First-principles data

Task: estimate the HSE06 hybrid DFT result for Mg₂ZnO₃ in Cmcm.
Answer: calculated direct band gap 5.227 eV

Q: What does DFT-LDA give for NaBiTi₂O₆ in R3 (at the lattice parameters of NaBiHf₂O₆)?
A: The calculated direct band gap is 2.778 eV.
As measured, unstrained Bi0.5Na0.5TiO3 (rhombohedral perovskite, R3c) has a band gap of 3.3 eV.